formula & symmetry & system & functional & remark & result & observed \\
\hline
tetragonal SiS$_{2}$ & I$\bar{4}$2d & -1.6% biaxial strain in the (110) plane & PET-OMAD-S+D3(BJ) (machine-learned potential) & - & mean phonon thermal conductivity κ$_{ph}$ at a temperature of 300 K 9.105 W m-1 K-1; phonon thermal conductivity perpendicular to the c-axis at 300 K 8.061 W m-1 K-1; c-axis κ$_{lat}$ at 300 K 11.19 W m-1 K-1; average κ$_{L}$ at 300 K (isotopically pure) 9.252 W m-1 K-1 & - \\
LaWN$_{3}$ & Pmc2$_{1}$ & on the lattice of YWN3 & DFT-r2SCAN & without LO-TO splitting & highest Γ-point phonon frequency 982 1/cm & - \\
InAlTe$_{3}$ & P2$_{1}$/m & +3.6% shear strain between [010] and [001] & rVV10 & - & energy relative to the unstrained structure 0.809 meV/atom; shear stress σ$_{s}$ 0.203 GPa & - \\
3C-AlN & - & +2.25% shear strain between [110] and [001] & DD-r2SCANH & - & calculated energy band gap 5.35 eV & unstrained AlN (zinc blende, F-43m): band gap 5.34 eV (indirect) \\
Cu$_{3}$Pt & Pmm2 & - & DFT-r2SCAN & - & formation energy from the elements -0.11 eV/atom & Cu3Pt (Pm-3m): formation enthalpy -43.2 kJ/mol \\
anatase TiO$_{2}$ & - & +1% biaxial strain in the (100) plane & HSE06+BSE & - & exciton binding energy (lowest direct state) 0.337 eV; energy of the first bright exciton 3.608 eV; real part of the complex refractive index at 589 nm with excitonic effects 2.563 & TiO2 (I41/amd): exciton binding 0.18 eV (for the direct exciton, relative to the direct gap, at 20 K, by photoemission and ellipsometry, on an n-doped single crystal); unstrained TiO2 (anatase, I41/amd): refractive index 2.5 \\
HfIrCu & Cmcm & -1.6% biaxial strain in the (010) plane & DFT-PBEsol & without LO-TO splitting & highest Γ-point phonon frequency 260 1/cm & - \\
ordered BeS$_{0.5}$Se$_{0.5}$ & I$\bar{4}$2d & - & DFT-PBEsol & - & softest optical mode frequency at q = 0 (negative if unstable) 156.7 1/cm; orientationally averaged electronic relative permittivity ε$_{r}$,∞ 5.799; directionally averaged long-wavelength refractive index 2.408; birefringence Δn (n$_{e}$ − n$_{o}$) 0.001 & - \\
BaNi$_{3}$ & R$\bar{3}$m & -1% uniaxial strain along [0001] & DFT-PBEsol & - & softest optical mode frequency at q = 0 (negative if unstable) 48.80 1/cm & - \\
Zn$_{2}$SnSeS$_{3}$ & Cm & - & DFT-HSE06 & - & calculated minimum direct energy gap 2.599 eV & - \\
ordered NbW$_{0.5}$Mo$_{0.5}$ & F$\bar{4}$3m & - & DFT-r2SCAN & - & unit-cell edge length a 6.442 Å; crystal density 11.57 g/cm³; average nearest-neighbor distance 2.790 Å & - \\
1T-ZrTe$_{2}$ & - & +4.5% uniaxial strain along [1-100] & r2SCAN+D3(BJ) & - & volume 31.6 Å3/atom & - \\
CuPbAsO$_{4}$ & P$\bar{1}$ & +0.75% biaxial strain in the (001) plane & DFT-PBEsol & without LO-TO splitting & highest Γ-point phonon frequency 784 1/cm & - \\
SrAu$_{4}$Ag & F$\bar{4}$3m & - & DFT-r2SCAN & - & formation energy from the elements -0.44 eV/atom & - \\
Ba$_{2}$TiFeO$_{6}$ & Fm$\bar{3}$m & - & PET-OMat-S (machine-learned potential) & - & G$_{H}$ 71.09 GPa; Hill-averaged Young's modulus 180.7 GPa; C11 198.8 GPa; C12 98.04 GPa; C44 89.55 GPa; polycrystalline Poisson's ratio ν (Hill average) 0.271 & - \\
AlRhNiZn & Imm2 & - & MACE-MPA-0 (machine-learned potential) & - & highest Γ-point phonon frequency of the simulation cell 293.7 1/cm & - \\